ullmannite-type IrBiS, uniaxially strained by -3.6% along [001] by GGA-PBEsol → volume 19 Å³/atom
triclinic C₁₀H₅FN₂ (P-1, #2) by rVV10 → volume 11 Å³/atom; vs expt.: volume = 11.77 Å³/atom (293 K, diffraction)